Simulation summary

crystal	space group	case	theory	V/N [Å^3/atom]	experimental value
PrFeSi3	I4mm	-	DFT (r2SCAN)	16.6	-
trigonal La₂GeI₂	No. 156	-	r²SCAN+rVV10	37.4	La2GeI2 (P-3m1): volume = 37.29 Å³/atom (diffraction)
TaReO6	P-1	no spin	r²SCAN+rVV10	12.9	-
monoclinic CdI	No. 12	-	r²SCAN+D4	36.5	-
monoclinic WIr₂	No. 12	-	DFT (r2SCAN)	14.6	-
hexagonal Pt₆Sn₂P	No. 189	-	DFT (r2SCAN)	16.4	-
rhombohedral NaYMgCl₆	No. 146	-	r²SCAN+rVV10	25.7	-
hexagonal Ta₃VB₈	No. 191	-	DFT (r2SCAN)	8.9	-